Computed values

| crystal | symmetry | system | theory | result | lab value |
|---|---|---|---|---|---|
| SnC2O4 | C2/c, #15 | - | r2SCAN+rVV10 | lattice constant a 10.26 Å; lattice constant b 5.427 Å | a = 10.33, b = 5.48, c = 8.2 Å (powder X-ray diffraction, on the paper's own axes) |
| LaRuIn5 | P4/mmm, #123 | - | r2SCAN meta-GGA | lattice constant a 4.698 Å; lattice constant c 7.683 Å | - |
| InCoF6 | R-3, #148 | - | r2SCAN meta-GGA | lattice constant a 5.101 Å; lattice constant c 13.91 Å | - |
| alpha-AgGaO2 | R-3m | Sb substituting for Ag, 1 in 7 | r2SCAN meta-GGA | lattice constant a 2.992 Å; lattice constant c 18.91 Å; mean distance from the doped site to its 2 nearest neighbours 2.186 Å; change in volume per atom 1.534 % | - |
| BaCd | Pm-3m, #221 | - | r2SCAN meta-GGA | lattice constant a 4.230 Å; density 5.477 g/cm³; mean distance to the nearest neighbour 3.664 Å; shortest distance between two atoms 3.664 Å | a = 4.213 Å (B2) |
| Ti3Si5C8 | Pm | B substituting for Si (site 4 of 5), 1 in 10 | r2SCAN meta-GGA | lattice constant a 5.470 Å; lattice constant b 3.144 Å; lattice constant c 10.43 Å; mean distance from the doped site to its 4 nearest neighbours 1.902 Å; change in volume per atom -1.241 % | - |
| Pd3AuSb8 | R-3, #148 | - | r2SCAN meta-GGA | lattice constant a 9.287 Å; lattice constant c 11.39 Å | - |
| Cd3AsI3 | Pm, #6 | Ge_{As}, 1 in every 4 substituted | r2SCAN meta-GGA | lattice constant a 7.547 Å; lattice constant b 4.427 Å; lattice constant c 7.991 Å; mean distance from the doped site to its 4 nearest neighbours 2.581 Å; change in volume per atom 0.109 % | - |
| In7N2P3As2 | Cm | - | r2SCAN meta-GGA | lattice constant a 13.33 Å; lattice constant b 4.039 Å; lattice constant c 12.00 Å; β of the conventional cell 94.91 ° | - |
| Cd2SnS2Se | P3m1, #156 | - | r2SCAN meta-GGA | lattice constant a 3.998 Å; lattice constant c 9.793 Å | - |
| ZrNbW4 | F-43m | - | r2SCAN meta-GGA | lattice constant a 7.553 Å | - |
| Ca2BiSb2 | C2/m, #12 | - | DFT (PBEsol) | lattice constant a 9.856 Å; lattice constant b 7.674 Å; lattice constant c 4.348 Å; density 5.993 g/cm³; mean distance to the nearest neighbour 3.176 Å; mean distance from Ca to its 8 nearest neighbours 3.318 Å | - |